Calculated properties

Q: What does AM05 give for hexagonal Ti3GeC2 (P63/mmc) (remark: without LO-TO splitting)?
A: The highest zone-center phonon frequency is 681 cm⁻¹.
In experiments on it, the highest zone-centre phonon is 664 cm⁻¹ (highest Raman-active mode, A1g, Raman spectroscopy).

Task: estimate the B3LYP result for BaTm2CuO5 (Pnma).
Answer: electronic permittivity 4.19

Task: estimate the hybrid DFT (HSE06) result for rock salt NaF (Fm-3m).
Answer: calculated least direct gap 8.47 eV
As measured, it has a band gap of 11.5 eV (approximate).

Q: What does hybrid DFT (HSE06) give for monoclinic HfO2 (P21/c)?
A: The calculated band gap is 5.7 eV.
In the lab, it shows a band gap of 5.7 eV (monoclinic).

Q: What does HSE06, corrected for spin-orbit coupling give for Tl2Te (C2/c)?
A: The calculated least direct gap is 0.78 eV.

Task: estimate the vdW-DF-cx result for β-K2SO4-type Tl2SeO4.
Answer: lattice constant a 7.952 Å, lattice constant b 5.921 Å and lattice constant c 10.995 Å
Experimentally, it has a = 7.927, b = 6.086, c = 10.934 Å (291 K, diffraction, on the paper's own axes).

Q: What does HSE06+D3 give for Ca2N (R-3m)?
A: The isotropic shear modulus is 18.4 GPa, the isotropic Young's modulus is 47.9 GPa, the isotropic Poisson's ratio is 0.304, the elastic constant C11 is 115 GPa, the elastic constant C12 is 30.7 GPa and the elastic constant C13 is 6.8 GPa.

Q: What does DFT-PBEsol give for pseudo-hollandite Cr5TlSe8?
A: The calculated least direct gap is 0.36 eV.

Task: estimate the RPBE result for triclinic FeGeO6H6 (P1).
Answer: volume 8 Å³ per atom

Task: estimate the OFR2 result for lacunar spinel Nb4GaS8.
Answer: net magnetic moment 0.0 μB per atom

Q: What does vdW-DF-cx give for Ta (Im-3m)?
A: The elastic constant C33 is 284 GPa, the elastic constant C44 is 75.0 GPa and the elastic constant C66 is 75.0 GPa.
When Ta (Im-3m) is measured, the C44 is 82 GPa (single crystal, 300 K).

Q: What does DFT (r2SCAN) give for B1 NaI?
A: The formation energy is -1.5 eV per atom.
When it is measured, the formation enthalpy is -287.7 kJ/mol (compiled standard enthalpy).

Task: estimate the LAK result for orthorhombic NbCsB2O6 (Pmn21).
Answer: formation energy -2.7 eV per atom

Task: estimate the PET-OMat (a learned potential that was trained on PBE), at its own relaxed structure and not DFT's result for ferruccite (NaBF4) (Cmcm).
Answer: formation energy -2.9 eV per atom
Experimentally, NaBF4 (Cmcm) has a formation enthalpy of -1844.7 kJ/mol, or -3.1865 eV/atom (298 K).

Task: estimate the r2SCANh result for orthorhombic Mn2BiO5 (Pbam).
Answer: isotropic shear modulus 76.6 GPa, isotropic Young's modulus 196 GPa, isotropic Poisson's ratio 0.282, elastic constant C11 166 GPa, elastic constant C12 110 GPa and elastic constant C13 87.5 GPa

Task: estimate the vdW-DF2 result for chalcopyrite CuInS2 (I-42d).
Answer: formation energy -0.6 eV per atom
As measured, CuInS2 (I-42d) has a formation enthalpy of -221.7 kJ/mol, or -0.5744 eV/atom.